Computed values

We ran PBEsol on NaBiTi2O6 in C2/m and found that its volume is 15 Å³/atom.

When Ag3Ni3Sn2 in P4mm is calculated with PBEsol, the volume is 15 Å³/atom.

We ran MACE-MPA-0+D3(BJ) (machine-learned potential) on Se in P3_121 (under uniaxial strain of +1% in the [0001] direction) (remark: doubtful: it relaxed to a cell whose proportions differ from the given one's by over 8%) and found that its volume is 29 Å³/atom. When unstrained Se (P3221) is measured, the volume is 27.10 Å³/atom (diffraction).

When CrFe2O4 in C2/c (fixed Mn2CrO4 cell) is calculated with PBEsol, the magnetic moment is 0.3 μB/atom. As measured, unstrained CrFe2O4 (spinel, Fd-3m) has a saturation moment per atom of 0.292 μB (10 K).

When Al3As2P in P3m1 is calculated with WC, the volume is 22 Å³/atom.

We ran GFN1-xTB (tight binding) on Mo3S7TeW in P3m1 ((0001) plane strained biaxially by +2%) and found that its energy relative to the unstrained cell is 8.376 meV/atom and its mean in-plane stress, positive in tension is 3.635 GPa.

When Mo3S8W in P-6m2 is calculated with rev-vdW-DF2, the volume is 18 Å³/atom.

When GaN2Sc in R-3m is calculated with PBE (remark: doubtful: it includes the strain energy of another functional's geometry), the energy relative to the Fd-3m order is -5.761 meV/atom.

When SbSe5Ta in I4mm is calculated with MACE-MPA-0 (machine-learned potential) (remark: without LO-TO splitting), the highest zone-center phonon is 253 cm-1.

When As2FePdSe2 in P2_1 (sheared by +3% between the [100] and [010] axes) is calculated with PBEsol, the calculated smallest direct gap is 0.510 eV.

We ran PBE on HfO8TiZr2 in I-42m (under uniaxial strain of -1.6% in the [001] direction) and found that its electron effective mass is 2.90 m_e.

We ran r2SCAN+rVV10 on CuO4Sn2Zn in Imm2 (under 3 GPa) and found that its magnetic moment is 0.1 μB/atom.

We ran PBEsol on AlCo2Ir in Immm (-1.5% uniaxial deformation along [100], cell otherwise fixed) and found that its mean distance to the nearest neighbour is 2.454 Å, its shortest distance from Al to its first shell of neighbours is 2.446 Å and its longest distance from Al to its first shell of neighbours is 2.478 Å.

When Al in I-43d is calculated with LDA (remark: doubtful), the density of states within about 0.2 eV of the Fermi level is 0.394 states/eV per atom.

When C4Ge3Si7 in R3m is calculated with PBE+D2, the density of states within about 0.4 eV of the Fermi level is 0.238 states/eV per atom.

We ran PBEsol on Mg2O8Ti3 in P6_3mc (under uniaxial strain of -0.75% in the [0001] direction) and found that its volume is 11 Å³/atom.

When α-GeTe (+2.25% biaxial strain parallel to (0001), zero out-of-plane strain) is calculated with LDA, the lowest optical phonon at the zone centre (negative if imaginary) is 54.30 cm⁻¹.

We ran PBE on S5TaV in Pm (under 5 GPa) and found that its volume is 20 Å³/atom.

When GeSn in P6_3/mmc is calculated with PBE, the formation energy is 0.2 eV/atom.

We ran PBE on AsO4Sc in I-4 and found that its density is 2.200 g/cm³, its lattice constant a is 5.770 Å, its lattice constant c is 8.336 Å and its mean distance from the Sc site to its 4 nearest neighbours is 1.967 Å.

When CdHgSeTe in P3m1 is calculated with LDA, the volume is 31 Å³/atom.

When CoCu2S4Si in I-42m ((001) plane strained biaxially by +0.8%) is calculated with r2SCAN, the strain normal to the (001) plane is -0.941 %.

When HfTa3Si4 in Pmm2 is calculated with LAK, the density of states within about 0.2 eV of the Fermi level is 0.351 states/eV per atom.

We ran PBEsol on BaO12Sb4Sr in P2/m and found that its lattice constant a is 5.324 Å, its lattice constant b is 9.225 Å, its lattice constant c is 5.592 Å, its density is 5.466 g/cm³, its mean distance to the nearest neighbour is 2.074 Å and its β of the conventional cell is 90.06 °.